{"compound": "NbTaO₅", "space_group": "Pmn2₁", "system": "+1.5% equibiaxial strain in (001)", "method": "SevenNet-0 (machine-learned potential)", "volume [Å³/atom]": 15}
{"compound": "Au₄NBr", "space_group": "P-43m", "method": "r²SCAN+rVV10", "mean electron mass [m_e]": 0.47}
{"compound": "SnSi₂", "space_group": "I-4m2", "system": "-2.25% equibiaxial strain in (001)", "method": "GFN1-xTB (tight binding)", "volume [Å³/atom]": 25}
{"compound": "double perovskite strontium magnesium molybdate", "space_group": "I4/m", "system": "+2.4% uniaxial deformation along [100]", "method": "PBEsol", "remark": "without LO-TO splitting", "top optical phonon [cm-1]": 801}
{"compound": "ZnPbSeTe", "space_group": "P3m1", "method": "PBE", "hole mass (harmonic mean over directions) [m_e]": 0.493, "elastic constant C11 [GPa]": 46.24, "elastic constant C12 [GPa]": 21.99, "elastic constant C13 [GPa]": 24.17, "elastic constant C33 [GPa]": 43.14}
{"compound": "Ni₂PdIrSi₂Ge₂", "space_group": "Pm", "system": "-1.5% equibiaxial strain in (001)", "method": "PBEsol", "lattice constant a [Å]": 5.247, "lattice constant b [Å]": 3.405, "lattice constant c [Å]": 6.087, "density [g/cm³]": 9.426, "mean distance to the nearest neighbour [Å]": 2.341, "shortest distance from Si to its first shell of neighbours [Å]": 2.279}
{"compound": "tetragonal barium titanate", "space_group": "P4mm", "system": "+1.2% equibiaxial strain in (110)", "method": "r2SCAN", "remark": "doubtful", "mean electron mass [m_e]": 0.69, "expt.": "unstrained BaTiO3 (P4mm): electron mass = 6.5 m_e"}
{"compound": "Ga4As3N", "space_group": "P-43m", "method": "CHGNet 0.3.0 (machine-learned potential)", "volume [Å³/atom]": 21}
{"compound": "gallium nitride", "space_group": "P-6m2", "method": "r²SCAN+rVV10", "remark": "without LO-TO splitting", "top optical phonon [cm-1]": 740, "expt.": "GaN (F-43m): highest zone-centre phonon = 552 cm⁻¹"}
{"compound": "6H-silicon carbide", "system": "+1.2% equibiaxial strain in (11-20)", "method": "r²SCAN+D4", "mean electron mass [m_e]": 0.48, "expt.": "unstrained SiC (6H, P63mc): electron mass = 0.69 m_e"}
{"compound": "RuNiAl2", "space_group": "P4/mmm", "system": "-2% biaxial strain in the (110) plane", "method": "PBEsol", "lattice constant a [Å]": 2.960, "lattice constant c [Å]": 5.563, "density [g/cm³]": 7.285, "mean distance to the nearest neighbour [Å]": 2.482, "shortest distance from Ni to its first shell of neighbours [Å]": 2.479, "longest distance from Ni to its first shell of neighbours [Å]": 2.960}
{"compound": "ordered Ge₀.₁₂₅Si₀.₈₇₅", "space_group": "P-4m2", "method": "GFN1-xTB (tight binding)", "mean electron mass [m_e]": 0.34}
{"compound": "ordered RbTa₀.₅Nb₀.₅O₃", "space_group": "Fm-3m", "method": "PBE", "Poisson's ratio (Hill average)": 0.224, "longitudinal speed of sound in a polycrystal [km/s]": 7.117, "transverse speed of sound in a polycrystal [km/s]": 4.245, "elastic Debye temperature [K]": 587.9}
{"compound": "Ba4HfSnZr2O12", "space_group": "P4/mmm", "method": "MACE-MPA-0 (machine-learned potential)", "volume [Å³/atom]": 15}
{"compound": "ordered TaNbCTe₀.₅S₀.₅", "space_group": "Pmm2", "system": "under uniaxial strain of +3% in the [010] direction, other dimensions fixed", "method": "RPBE", "density of states within about 0.2 eV of the Fermi level [states/eV per atom]": 0.416, "energy relative to the unstrained cell [meV/atom]": 13.65, "uniaxial stress, positive in tension [GPa]": 9.524}
{"compound": "pyrite-type zinc disulfide", "method": "HSE06@PBE", "computed smallest direct gap [eV]": 2.830}
{"compound": "Cs2InNiF6", "space_group": "Fm-3m", "method": "r2SCAN", "computed gap between filled and empty bands at the mesh's k-points, which can be wider than the band gap (0 if under 0.1 eV) [eV]": 0.00}
{"compound": "ordered Co₂Hf₀.₅Zr₀.₅Si₂", "space_group": "C2/m", "method": "PBE", "remark": "doubtful: it includes the strain energy of another functional's geometry", "energy of formation [eV/atom]": -0.7}
{"compound": "Co3NiSi4", "space_group": "R3", "system": "-0.75% biaxial strain in the (0001) plane", "method": "CHGNet 0.3.0 (machine-learned potential)", "energy relative to the unstrained cell [meV/atom]": 0.853, "mean in-plane stress, positive in tension [GPa]": -1.664}
{"compound": "AlIn₂P₂As", "space_group": "Imm2", "method": "PBEsol", "mean electron mass [m_e]": 0.08}
{"compound": "In2CS", "space_group": "P3m1", "method": "PET-OMAD-S (machine-learned potential)", "volume [Å³/atom]": 21}
{"compound": "In8Te2Se5S", "system": "sheet, -1.5% uniaxial strain in its plane, at right angles to a shortest lattice vector", "method": "HSE06@PBE", "computed smallest direct gap [eV]": 2.337}
{"compound": "Li₄Fe₄As₃Bi", "space_group": "P4mm", "system": "antiferromagnetic order between adjacent (100) planes", "method": "rVV10", "remark": "doubtful: it includes the strain energy of another functional's geometry", "energy relative to the ferromagnetic start [meV per Fe atom]": -85.55}
{"compound": "SnMgO2", "space_group": "P4mm", "system": "at 3 GPa", "method": "PBE+D3(BJ)", "volume [Å³/atom]": 15}